DFT results

When tetragonal CsPb2Br5 in I4/mcm is calculated with GGA-PBE, the atomic volume is 37.2 Å³/atom.
We ran revTPSS on cobalt phosphorus trisulfide in C2/m (remark: it relaxed far from the starting structure) and found that its spin contribution to the Co magnetic moment is 0.93 Bohr magnetons. In experiments on CoPS3 (C2/m), the ordered moment is 3.5 μB (monoclinic layered, single crystal, for Co, 10 K, single-crystal neutron diffraction).
When cesium triborate in P2_12_12_1 is calculated with r2SCAN meta-GGA, the atomic volume is 13.6 Å³/atom. Experiment gives it a volume of 13.35 Å³/atom (diffraction).
When shandite Co3Sn2S2 is calculated with MS2, the atomic volume is 15.5 Å³/atom. Measurements on it find a volume of 15.54 Å³/atom (diffraction).
When scheelite gadolinium lithium fluoride is calculated with PBE0, the high-frequency relative permittivity is 2.22.
We ran HSEsol on chalcopyrite AgGaS2 in I-42d and found that its highest Γ phonon frequency (with NAC) is 404 cm⁻¹.
We ran BEEF-vdW on wurtzite CdSe in P63mc and found that its elastic tensor component C33 is 69.0 GPa, its elastic tensor component C44 is 11.7 GPa and its elastic tensor component C66 is 13.0 GPa. In experiments on CdSe (P63mc), the C33 is 84.3 GPa (hexagonal, single crystal, 298 K), the C44 is 13 GPa (hexagonal, 298 K, ultrasound) and the C66 is 14.5 GPa (wurtzite).
We ran r2SCAN+D3 on cubic cadmium(II) fluoride and found that its elastic tensor component C33 is 194 GPa, its elastic tensor component C44 is 24.9 GPa and its elastic tensor component C66 is 24.9 GPa. In experiments on it, the C44 is 21.75 GPa (fluorite, single crystal, 300 K, ultrasonic).
When linnaeite (tricobalt tetrasulfide) is calculated with r2SCAN-L, the atomic volume is 15.1 Å³/atom. Measurements on it find a volume of 14.84 Å³/atom (diffraction).
We ran r2SCAN0 on hcp rhenium in P6_3/mmc and found that its atomic volume is 14.4 Å³/atom. As measured, it has a volume of 14.71 Å³/atom (diffraction).
We ran HSE06 hybrid DFT on Magnéli phase tetratitanium heptoxide and found that its a-axis length is 5.596 angstrom, its b-axis length is 6.984 angstrom, its c is 7.081 angstrom, its α is 64.29 deg, its crystallographic angle β is 71.42 deg and its interaxial angle gamma is 75.62 deg. Experiment gives it a = 5.593 Å (X-ray diffraction, on the paper's own axes).
We ran MS2 on zinc-blende BP in F-43m and found that its isotropic modulus of rigidity is 178 GPa, its polycrystalline Young's modulus E is 399 GPa, its orientation-averaged Poisson's ratio is 0.123, its elastic tensor component C11 is 370 GPa, its elastic tensor component C12 is 79.9 GPa and its elastic tensor component C13 is 79.9 GPa. In the lab, it shows a shear modulus of 157 GPa (polycrystal, derived from nanoindentation modulus and X-ray bulk modulus), a Young's modulus of 362 GPa (polycrystal, nanoindentation), a Poisson's ratio of 0.15 (polycrystal, derived from nanoindentation modulus and X-ray bulk modulus), a C11 of 315 GPa (293 K) and a C12 of 100 GPa (zincblende, 298 K, Brillouin scattering).